How well do first-principles methods describe ilmenite-type ZnSnO3?

### Lattice constant c
| source | value | notes |
|---|---|---|
| LDA | 13.86 Å | calculated |
| GGA-PBEsol | 14.04 Å | calculated |
| r²SCAN | 14.06 Å | calculated |
| HSE | 14.12 Å | calculated |
| GGA-PBE | 14.29 Å | calculated |
| lab | 14.091 Å | powder, X-ray diffraction |

### Lattice constant a
| source | value | notes |
|---|---|---|
| GGA-PBE | 5.378 Å | calculated |
| LDA | 5.269 Å | calculated |
| HSE | 5.293 Å | calculated |
| r²SCAN | 5.299 Å | calculated |
| GGA-PBEsol | 5.315 Å | calculated |
| lab | 5.284 Å | powder, X-ray diffraction |

### Band gap
| source | value | notes |
|---|---|---|
| DD-r²SCANH with spin-orbit coupling | 4.36 eV | calculated |
| HSE | 3.36 eV | calculated |
| r²SCAN | 2.20 eV | calculated |
| optB88-vdW | 1.36 eV | calculated |
| DD-RSH-CAM | 4.36 eV | calculated |
| r²SCAN+D3(BJ)-ATM | 2.24 eV | calculated |
| PW91 | 1.51 eV | calculated |
| PBEsol+D3 | 1.54 eV | calculated |
| BEEF-vdW | 1.78 eV | calculated |
| GW (G₀W₀@r²SCAN) | 3.46 eV | calculated |
| GGA-PBEsol | 1.39 eV | calculated |
| optB86b-vdW | 1.43 eV | calculated |
| GGA-PBE | 1.33 eV | calculated |
| PBE+rVV10L | 1.29 eV | calculated |
| lab | 3.7 eV | optical gap, at an unstated temperature, by optical absorption |